Calculated properties

strontium palladium germanide SrPd5Ge3 in Cmcm by r²SCAN → average volume per atom 18.4 Å^3/atom
IrGe4 in Ccce by r²SCAN → ratio of absorption cross-section to particle volume for a small sphere suspended in water at wavelengths of 400 to 700 nm 9.5 μm²/μm³, ratio of absorption cross-section to particle volume for a small sphere suspended in water at wavelengths of 700 to 1350 nm 4.1 μm²/μm³
H-type La2Si2O7 by r2SCAN shifted to the HSE06 gap → long-wavelength index of refraction 1.79, optical permittivity ε_opt 3.21, index of refraction n for 589 nm light 1.81, double refraction at long wavelengths 0.030, birefringence at 589 nm 0.031, reciprocal dispersive power 60 [experimental value: La2Si2O7 (phase not stated): refractive index = 1.762 (at 589 nm, greatest principal value)]
cerium rhodium silicide CeRhSi3 in I4mm by r²SCAN → max. atomic-sphere spin moment ms 0.82 μ_B [experimental value: ordered moment = 0.1 μB (tetragonal noncentrosymmetric I4mm, for Ce)]
MgInSn in P2/m by r²SCAN → unscreened Drude plasma energy 8.33 eV, minimum Drude plasma frequency over polarization directions 7.56 eV, energy of the lowest plasmon mode 12.30 eV, plasmonic quality factor −ε1/ε2 at 633 nm 2.2, solar absorptivity of the opaque material 13 %, luminous transmittance T_lum for a 10 nm thin film 19 %
lithium calcium platinum oxide Li3Ca2PtO6 in C2/m by r²SCAN → spin-orbit-corrected cohesive energy E_coh 4.64 eV per atom
Mn2NiN in P63/mmc by r²SCAN → real permittivity ε′ at 633 nm -2.3, imaginary relative permittivity (2nk) at 633 nm 21
magnesium tin sulfide Mg2SnS in R-3m by r²SCAN → ħω_p 5.62 eV, square root of the mean-square Fermi velocity 14.5 ×10⁵ m/s, interconnect figure of merit ρλ 22.6 ×10⁻¹⁶ Ω m², ωp,min 0.43 eV, ħω_p (max) 6.87 eV, figure of merit ρλ along the optimal transport axis 15.1 ×10⁻¹⁶ Ω m²